Formula & Space group & System & Functional & Result & experimental value \\
\hline
BN (boron nitride) & P$\bar{6}$m2, No. 187 & two-dimensional crystal, 3L & HSE06@PBE & computed band-gap energy 5.7 eV & BN (P-6m2): optical gap 5.83 eV (film, 1 layer, UV-vis absorption) \\
In$_{4}$AlAs$_{5}$ & Cm, No. 8 & neutral Va$_\text{As}$ center (site 1 of 5), 30-atom simulation cell & GGA-PBEsol & computed widest DOS gap near the Fermi level E$_{F}$ 0.443 eV; computed occupied-unoccupied gap 0.000 eV & - \\